First-principles data

## ordered Ge0.5Si0.5O2 [Pc]
GGA-PBEsol results
average volume per atom: 15.3 Å^3/atom

## ordered Mg0.5Zn0.5O [P4/mmm]
GGA-PBE results
lattice parameter a: 3.038 Å
lattice constant c: 4.287 Å
density: 5.108 g cm⁻³
average distance from each atom to its closest neighbor: 2.143 Å
shortest interatomic distance: 2.143 Å

## HgZnF4 [Cmmm]
DFT-LDA results
lattice parameter a: 6.975 Å
unit-cell parameter b: 7.067 Å
lattice constant c: 3.267 Å
density: 7.052 g cm⁻³
average distance from each atom to its closest neighbor: 2.030 Å
shortest interatomic distance: 1.943 Å

## C2CrTi [R-3m], hafnium substitutional on titanium, substitution level 1/7
r2SCAN meta-GGA results
near-E_F spin polarization: 66.34 %
M_tot per cell: 12.57 μB
maximum spin magnetic moment on a single atom: 1.813 μB

## (100) Hg2MgSeTe2 surface [I-4m2], film thickness 9.2 Å
GGA-PBE results
ionization potential (IP): 5.34 eV

## Zr5CN4 [I4/mmm], (110) surface, 9.2 Å film
GGA-PBE results
average distance from each atom to its closest neighbor: 2.210 Å
separation of the film's two opposite outermost atomic planes: 7.107 Å
shortest interatomic distance: 2.107 Å

## Hf3InN4 [Pm-3m], neutral vacant nitrogen site (next to 6 Hf), 32-atom simulation cell
GGA-PBE results
electronic density of states near the Fermi level (within about 0.4 eV): 0.283 states/eV per atom

## (0001) indium surface [P63/mmc], film thickness 13.8 Å
GGA-PBEsol results
remark: doubtful: it includes the strain energy of another functional's geometry
E_surf: 0.46 J m-2
expt.: In (phase not stated): mean surface energy 0.674 J/m² (high temperature, printed temperature unit doubtful)

## BiGeSbSe4 [R3m], neutral interstitial selenium, 28-atom cell, chemical potentials of the pure elements
r2SCAN meta-GGA results
remark: doubtful: it includes the strain energy of another functional's geometry
formation energy E_f: 1.50 eV

## HfSSnTe3 [Pm], neutral sulfur-on-tin antisite, 24-atom simulation cell
r2SCAN+D3(BJ) results
remark: doubtful: the average over energy may be far from the value at the Fermi level itself, and can even change the other way
electronic density of states near the Fermi level (within about 0.4 eV): 0.233 states/eV per atom

## CuPt-ordered InP0.5As0.5
r2SCAN meta-GGA results
lattice parameter a: 4.245 Å
lattice constant c: 20.81 Å

## CuGe2PdSi2 [R3m]
optB86b-vdW results
remark: doubtful: it includes the strain energy of another functional's geometry
excess enthalpy over a mechanical mixture of R-3m PdCuSi4 and R-3m PdCuGe4: 26.69 meV atom⁻¹

## Nb3S8Sn, 2D sheet
GGA-PBEsol results
work function Φ: 5.46 eV

## 2H delafossite copper indium oxide, lead substitutional on indium, substitution level 1/8
GGA-PBE results
lattice parameter a: 3.386 Å
lattice constant c: 11.69 Å
average of the 6 shortest interatomic distances from the doping site: 2.362 Å
lattice volume change on a per-atom basis: 2.830 %

## (110) ordered Ba0.5Sr0.5Si2 surface [C2221], film thickness 13.3 Å
r2SCAN+SOC results
remark: doubtful: it includes the strain energy of another functional's geometry
E_surf: 0.89 J m-2

## ordered BeSe0.75S0.25 [P-43m]
LAK results
highest phonon frequency at q = 0 for the cell used in the calculation: 633.9 cm-1
excess enthalpy over a mechanical mixture of F-43m BeSe and F-43m BeS: 13.28 meV atom⁻¹

## CGeO4 [Cc]
GGA-PBE results
remark: doubtful
electron effective mass: 0.86 mₑ

## (100) NdRh2Si2 surface [I4/mmm], film thickness 4.1 Å
GGA-PBEsol results
average distance from each atom to its closest neighbor: 2.450 Å
separation of the film's two opposite outermost atomic planes: 2.181 Å
shortest interatomic distance: 2.325 Å

## In3O14ScSi4 [C2]
GGA-PBE results
remark: doubtful: it includes the strain energy of another functional's geometry
excess enthalpy over a mechanical mixture of C2/m In2Si2O7 and C2/m Sc2Si2O7: 2.227 meV atom⁻¹

## S2WZr [Pmm2], selenium substitutional on sulfur (next to 4 W and 2 Zr), Se doping level: 12.5%
GGA-PBE results
lattice parameter a: 3.342 Å
unit-cell parameter b: 3.400 Å
lattice constant c: 5.763 Å
average of the 6 shortest interatomic distances from the doping site: 2.681 Å
lattice volume change on a per-atom basis: 1.976 %

## O4WZr [Pc]
GGA-PBE results
calculated energy band gap: 0.00 eV

## perovskite barium stannate
GGA-PBE results
longitudinal sound velocity v_l (polycrystalline): 6.035 km s⁻¹
polycrystalline shear wave velocity: 3.575 km s⁻¹
elastic Debye temperature θ_D: 482.4 K
expt.: longitudinal speed of sound 6.373 km/s (polycrystal, 95% dense, ultrasonic pulse-echo), transverse speed of sound 3814 m/s (cubic, ceramic, about 95% dense, ultrasonic pulse-echo), Debye temperature 497 K (cubic, single crystal, calorimetric, undoped, flux-grown, specific heat)

## B1 indium nitride, neutral interstitial hydrogen atom, in the indium-rich limit, using a cell of 32 atoms
GGA-PBEsol results
formation energy E_f: 0.98 eV

## AlAs3GaIn3P2 [Cm]
DFT-LDA results
remark: doubtful: it includes the strain energy of another functional's geometry
E_form: -0.28 eV/atom